Simulation summary

We ran r2SCAN+U+rVV10 on BiNiO4 in I41md, tetragonal and found that its formation energy is -0.92 eV per atom.
We ran PBEsol on YZrSn in P4/nmm, tetragonal and found that its formation energy is -0.67 eV per atom.
We ran r2SCAN+rVV10 on Hg4Cd6SnSe12 in P-42m, tetragonal and found that its formation energy is -0.51 eV per atom.
We ran r2SCAN on La3YO6 in Ia-3 and found that its formation energy is -3.71 eV per atom.
We ran r2SCAN+U on ordered Rb1.75K0.25NaCeF6 in P1, triclinic and found that its formation energy is -3.53 eV per atom.
When CaMg40Zn7N32 in Imm2, orthorhombic is calculated with r2SCANh, the formation energy is -0.70 eV per atom.
When Sr2CeO4 in Pbam is calculated with r2SCAN+rVV10, the formation energy is -3.39 eV per atom.
We ran r2SCAN on Gd2Mo4O15 in P-1, triclinic and found that its formation energy is -2.58 eV per atom.
We ran r2SCAN on Mg3MnTe4 in P-4m2, tetragonal and found that its formation energy is -0.94 eV per atom.
We ran HSE06+D3 on Sb2Se3 in R-3m, rhombohedral and found that its formation energy is -0.26 eV per atom. In experiments on Sb2Se3 (Pnma), the formation enthalpy is -0.2647 eV/atom (298 K).
When GeAs in C2/m, monoclinic is calculated with vdW-DF-cx, the formation energy is -0.03 eV per atom.
We ran HSEsol on Mg24Zn7SnTe32 in P-43m, cubic and found that its formation energy is -0.87 eV per atom.
When Ti3Nb2Ge3 in P63/mcm is calculated with r2SCAN+rVV10, the formation energy is -0.66 eV per atom.
When CuCdGaSe3 in Cm, monoclinic is calculated with HSE06, the formation energy is -0.65 eV per atom.
We ran r2SCAN+rVV10 on Y5Sb3 in P63/mcm (no spin) and found that its formation energy is -1.11 eV per atom. Experiment gives Y5Sb3 (P63/mcm) a formation enthalpy of -888.4 kJ/mol, or -1.151 eV/atom (powder, high-temperature direct synthesis calorimetry).
We ran HSE06 on ZnB4O7 in Cmcm, orthorhombic and found that its formation energy is -2.35 eV per atom.
When Fe3Pd4 in C2/m is calculated with r2SCAN, the formation energy is -0.10 eV per atom.
When RaTaSe3 in P63/mmc is calculated with r2SCAN+rVV10, the formation energy is -1.53 eV per atom.
We ran r2SCAN on Hf2MoIn in P4/mmm, tetragonal and found that its formation energy is -0.28 eV per atom.
We ran r2SCAN on B2 YAu in Pm-3m, cubic and found that its formation energy is -0.92 eV per atom.
We ran r2SCAN+rVV10 on NaTlBi in C2/m, monoclinic and found that its formation energy is -0.24 eV per atom.
When Au7Zn in Fm-3m is calculated with r2SCAN+rVV10, the formation energy is -0.05 eV per atom.
We ran r2SCAN on stannite-type Cu2CdSiTe4 and found that its formation energy is -0.23 eV per atom.
We ran r2SCAN+rVV10 on ordered ZnSnSb1.5P0.5 in C2, monoclinic and found that its formation energy is -0.11 eV per atom.